Calculated properties

When rhombohedral SnGe₂N₄ (R3m) (biaxially strained by +2.4% in the (0001) plane) is calculated with DFT-LDA, the theoretical min. direct gap is 0.486 eV.
When SbCoNi2O6 (R3) is calculated with PBE+U, the volume is 10.3 Å3/atom.
We ran MACE-MPA-0 (machine-learned potential) on tetragonal Ce₂HfO₆ (I4/mmm) and found that its total-energy difference E − E_P3̄m1 is 12.85 meV per atom.
When cubic NaLaFeTaO₆ (F4̄3m) is calculated with r2SCAN meta-GGA, the largest on-site spin moment is 4.136 μ_B.
When Ga8Te2Se3S3 (P3m1) is calculated with r2SCAN+rVV10, the formation energy per atom is -0.62 eV per atom.
We ran DFT (PBEsol) on orthorhombic TaNbP₂ (Pmm2) and found that its unit-cell parameter a is 3.286 Å, its lattice constant b is 3.317 Å, its c-axis lattice parameter is 5.693 Å, its ρ is 8.986 g/cm³ and its mean nearest-neighbor separation is 2.519 Å.
We ran SevenNet-0 (machine-learned potential) on rhombohedral SrAl₂SnO₆ (R32) (under 7.5 GPa) and found that its volume is 10.2 Å3/atom.
We ran DFT (PBEsol) on trigonal MgCd₂ZnS₄ (P3m1) (remark: without LO-TO splitting) and found that its highest Γ-point phonon frequency is 371 1/cm.
We ran HSE06+D3(BJ) on rhombohedral Zn₃InAlO₆ (R3m) (uniaxial strain ε = +1% along [0001]) and found that its theoretical band gap E_g is 3.04 eV.
We ran r2SCAN meta-GGA on trigonal InGaAlP₃ (P3m1) and found that its directional harmonic mean hole mass ⟨1/m_h*⟩⁻¹ is 0.283 m_0.
We ran DFT (PBEsol) on orthorhombic TiPdSi₂ (Pmc2₁) (uniaxial strain ∥ [001]: -3.6%, transverse dimensions constant) and found that its mean nearest-neighbor separation is 2.426 Å, its minimum first-shell distance around Ti is 2.433 Å and its longest Ti–neighbour distance in the first coordination sphere is 2.761 Å.
We ran DFT (PBEsol) on monoclinic Si₅C₃ (Cm) (+2.25% shear, axes [001] and [010]) and found that its electronic density of states near the Fermi level (within about 0.2 eV) is 0.109 states/eV per atom, its E_strain is 2.218 meV per atom and its shear stress σ_s is 2.576 GPa.
When orthorhombic PZT 50/50 (Amm2) is calculated with AM05 (remark: doubtful), the conduction-band effective mass is 0.98 m_0.
When gamma-CuI (F-43m) is calculated with DFT (PBEsol) (remark: without LO-TO splitting), the highest Γ-point phonon frequency is 145 1/cm. Experimentally, it has a highest zone-centre phonon of 133 cm⁻¹ (single crystal, 80 K, Raman).
We ran DFT-LDA on rhombohedral CuAl (R3̄m) and found that its electronic density of states near the Fermi level (within about 0.2 eV) is 0.331 states/eV per atom.
When AgCrO2 (C2/m) (-1% biaxial strain in the (100) plane) is calculated with DFT (PBEsol) (remark: doubtful), the conduction-band effective mass is 0.79 m_0.